Calculated properties

## BN (space group Fm-3m)
DFT-r2SCAN results
remark: without LO-TO splitting
ω_max(Γ): -736 cm-1
measured: BN (hexagonal, AA' stacking, P63/mmc): highest zone-centre phonon 1366 cm⁻¹ (Raman spectroscopy)

## Rb₄Te (space group #166)
r2SCAN, for the best-conducting or the mean polarisation results
Epl of the lowest plasmon mode (best-conducting or average polarization): 1.73 eV

## LiZnF3 (space group R3c)
DFT-r2SCAN results
volume per atom: 10.2 Å³/atom

## BaAuO₂ (space group #123)
r2SCAN+rVV10 results
mass per unit volume: 9.12 g/cc
cohesive energy of the solid: 4.55 eV atom⁻¹
Fermi-level density of states: 0.11 per eV per atom